At the PBEsol level, orthorhombic chromium tantalate (No. 65) shows a unit cell dimension a of 6.452 Å, a unit-cell edge length b of 6.557 Å and a unit-cell parameter c of 3.040 Å.
At the PBE+D3(BJ) level, trigonal Ga1 In3 S2 Se2 (No. 156) shows a unit cell dimension a of 3.881 Å and a unit-cell parameter c of 16.22 Å.
At the PBE level, a tin substitutional on titanium (Sn(Ti)) in cubic STO (No. 221) (1 out of 8) shows a unit cell dimension a of 3.963 Å, a mean dopant-site bond length (CN = 6) of 2.039 Å and a volumetric strain based on volume per atom of 1.703 %.
According to PBE+D3(BJ), P substituting for Se (site 1 of 3) in PdTeSe (P3m1) (1 in 12) has a unit cell dimension a of 3.905 Å, a unit-cell parameter c of 14.55 Å, a mean dopant-site bond length (CN = 3) of 2.472 Å and a volumetric strain based on volume per atom of -0.904 %.
According to r²SCAN, orthorhombic Ge1 Sn1 (No. 53) has a unit cell dimension a of 4.316 Å, a unit-cell edge length b of 8.720 Å, a unit-cell parameter c of 6.099 Å, a ρ of 5.537 g/cm3, a mean nearest-neighbor separation of 2.569 Å and a minimum interatomic distance excluding H atoms of 2.485 Å.
At the r²SCAN level, trigonal Al5 Ga1 N6 (No. 157) shows a unit cell dimension a of 5.400 Å, a unit-cell parameter c of 5.019 Å, a ρ of 3.781 g/cm3, a mean nearest-neighbor separation of 1.892 Å and a minimum interatomic distance of 1.881 Å.
According to PBEsol, a copper substitutional on palladium (Cu(Pd)) in tetragonal Pd1 Pt1 Si1 (No. 119) (1 out of 8) has a unit cell dimension a of 4.004 Å, a unit-cell parameter c of 5.646 Å, a mean dopant-site bond length (CN = 4) of 2.438 Å and a volumetric strain based on volume per atom of -0.478 %.
According to PBE, a lead substitutional on aluminum (Pb(Al)) (4-fold site) in rhombohedral Al2 N1 P1 (No. 160) (1 out of 14) has a unit cell dimension a of 3.503 Å, a unit-cell parameter c of 17.76 Å, a mean dopant–nearest-neighbour distance of 2.322 Å and a volumetric strain based on volume per atom of 2.901 %.
According to PBE, Ta substituting for Mo in WMoCuAl5 (P4/mmm) (1 in 4) has a unit cell dimension a of 3.785 Å, a unit-cell parameter c of 8.323 Å, a mean dopant-site bond length (CN = 12) of 2.819 Å and a volumetric strain based on volume per atom of 0.762 %.
At the PBE level, tetragonal Ag1 Al2 Cu2 Ni1 (No. 99) shows a unit cell dimension a of 3.037 Å, a unit-cell parameter c of 8.791 Å, a ρ of 7.121 g/cm3, a mean nearest-neighbor separation of 2.552 Å and a minimum interatomic distance of 2.483 Å.
At the PBE level, Sb substituting for Si (site 2 of 2) in alpha-Si3N4 (P31c) (1 in 12) shows a unit cell dimension a of 7.999 Å, a unit-cell parameter c of 5.687 Å, a mean dopant-site bond length (CN = 4) of 2.045 Å and a volumetric strain based on volume per atom of 5.000 %.
At the PBE level, a lead substitutional on gallium (Pb(Ga)) in trigonal gallium(III) arsenide (No. 156) (1 out of 18) shows a unit cell dimension a of 4.114 Å, a unit-cell parameter c of 6.724 Å, a mean dopant-site bond length (CN = 4) of 2.745 Å and a volumetric strain based on volume per atom of 2.820 %.
At the r²SCAN level, ilmenite magnesium metatitanate shows a unit cell dimension a of 5.054 Å, a unit-cell parameter c of 13.87 Å, a ρ of 3.903 g/cm3, a mean nearest-neighbor separation of 1.906 Å and an average distance between Ti and its 6 nearest neighbours of 1.985 Å. Measurements on it find a = 5.054, c = 13.898 Å (geikielite, ilmenite type, 299 K, X-ray diffraction) and a density of 3.84 g/cm³ (rhombohedral).
According to PBEsol, Al substituting for Si in diamond cubic Si (Fd-3m) (1 in 32) has a unit cell dimension a of 5.454 Å, a mean dopant-site bond length (CN = 4) of 2.427 Å and a volumetric strain based on volume per atom of 0.774 %.
At the LDA level, hexagonal Cd1 F1 P1 Zn1 (No. 187) shows a unit cell dimension a of 4.022 Å, a unit-cell parameter c of 4.995 Å, a ρ of 5.405 g/cm3, a mean nearest-neighbor separation of 2.322 Å and a minimum interatomic distance of 2.322 Å.
According to PBE, monoclinic B4 Nb1 Ti3 (No. 6) (-2.4% biaxial strain in the (010) plane, indexed on the ordered cell) has a unit cell dimension a of 4.503 Å, a unit-cell edge length b of 3.099 Å and a unit-cell parameter c of 5.991 Å.
At the PBE level, tetragonal La1 Sb1 Te1 (No. 129) shows a unit cell dimension a of 4.424 Å, a unit-cell parameter c of 9.642 Å, a ρ of 6.834 g/cm3, a mean nearest-neighbor separation of 3.214 Å and a minimum interatomic distance of 3.128 Å. In the lab, it shows a = 4.44 Å.
At the PBEsol level, a lead substitutional on tantalum (Pb(Ta)) (3-fold site) in hexagonal N3 Nb1 Ta2 (No. 174) (1 out of 12) shows a unit cell dimension a of 5.243 Å, a unit-cell parameter c of 2.883 Å, a mean dopant-site bond length (CN = 3) of 2.315 Å and a volumetric strain based on volume per atom of 1.686 %.
At the PBE+D3(BJ) level, monoclinic Nb1 S4 W1 (No. 8) shows a unit cell dimension a of 11.91 Å, a unit-cell edge length b of 3.231 Å, a unit-cell parameter c of 5.610 Å, a ρ of 6.310 g/cm3, a mean nearest-neighbor separation of 2.417 Å and an angle β between the conventional lattice vectors a and c of 99.06 deg.
According to PBE+D3(BJ), trigonal Ga8 S3 Se3 Te2 (No. 156) has a unit cell dimension a of 3.792 Å, a unit-cell parameter c of 31.70 Å, a ρ of 4.822 g/cm3, a mean nearest-neighbor separation of 2.454 Å and an average distance between Ga and its 4 nearest neighbours of 2.472 Å.
According to PBEsol, an oxygen substitutional on bromine (O(Br)) in cubic Br3 Cl1 K4 (No. 229) (1 out of 12) has a unit cell dimension a of 7.726 Å, a mean dopant-site bond length (CN = 8) of 3.214 Å and a volumetric strain based on volume per atom of -2.042 %.
According to PBEsol, a boron substitutional on silicon (B(Si)) (site 2 of 2) in 4H-silicon carbide (1 out of 16) has a unit cell dimension a of 3.055 Å, a unit-cell parameter c of 10.04 Å, a mean dopant-site bond length (CN = 4) of 1.753 Å and a volumetric strain based on volume per atom of -2.036 %.
According to r²SCAN, Cd2HgTe3 (Pm) has a unit cell dimension a of 8.038 Å, a unit-cell edge length b of 4.645 Å and a unit-cell parameter c of 11.37 Å.
According to r²SCAN, CdH2 (Fm-3m) has a unit cell dimension a of 5.053 Å, a ρ of 5.892 g/cm3, a mean nearest-neighbor separation of 2.188 Å and an average distance between H and its 4 nearest neighbours of 2.188 Å.
According to PBEsol, a carbon substitutional on nitrogen (C(N)) (site 4 of 5) in trigonal Cr1 N5 Ta2 V2 (No. 156) (6.67% C doping) has a unit cell dimension a of 2.818 Å, a unit-cell parameter c of 13.53 Å, a mean dopant-site bond length (CN = 6) of 2.134 Å and a volumetric strain based on volume per atom of 0.365 %.
According to PBE, a (001) film of NbC (about 11 Å thick) has a unit cell dimension a of 3.171 Å, a mean nearest-neighbor separation of 2.186 Å and a thickness d from the bottommost to the topmost atom of 9.066 Å.
According to PBEsol, CuInSSe (P3m1) has a unit cell dimension a of 3.993 Å, a unit-cell parameter c of 6.545 Å, a ρ of 5.317 g/cm3, a mean nearest-neighbor separation of 2.377 Å and an average distance between In and its 4 nearest neighbours of 2.560 Å.
At the PBE level, a germanium substitutional on silicon (Ge(Si)) (next to 4 Si and 4 Ti) in C49 titanium disilicide (No. 63) (12.5% Ge doping) shows a unit cell dimension a of 3.565 Å, a unit-cell edge length b of 13.67 Å, a unit-cell parameter c of 3.595 Å, a mean dopant-site bond length (CN = 8) of 2.619 Å and a volumetric strain based on volume per atom of 1.820 %.
According to PBEsol, a sulfur substitutional on arsenic (S(As)) in cubic As3 Ga4 Sb1 (No. 215) (16.7% S doping) has a unit cell dimension a of 5.808 Å and a volumetric strain based on volume per atom of 0.442 %.
At the PBEsol level, a bismuth substitutional on mercury (Bi(Hg)) in trigonal Cd1 Hg1 Te3 Zn1 (No. 156) (-2.4% biaxial strain in the (0001) plane (indexed on the ordered cell), 1 in 4) shows a unit cell dimension a of 4.386 Å, a unit-cell parameter c of 11.61 Å, a mean dopant-site bond length (CN = 4) of 3.012 Å and a volumetric strain based on volume per atom of 3.351 %.
At the PBE level, a phosphorus substitutional on sulfur (P(S)) in a sheet of titanium(IV) sulfide (1 out of 24) shows a unit cell dimension a of 3.403 Å, a thickness d from the bottommost to the topmost atom of 2.920 Å, a mean dopant-site bond length (CN = 3) of 2.433 Å and a relative change in area per atom of -0.515 %.
According to PBEsol, a silver substitutional on lithium (Ag(Li)) in tetragonal Hf1 Li2 O4 V1 (No. 123) (25% Ag doping) has a unit cell dimension a of 4.311 Å, a unit-cell parameter c of 4.159 Å, a mean dopant-site bond length (CN = 6) of 2.287 Å and a volumetric strain based on volume per atom of 5.693 %.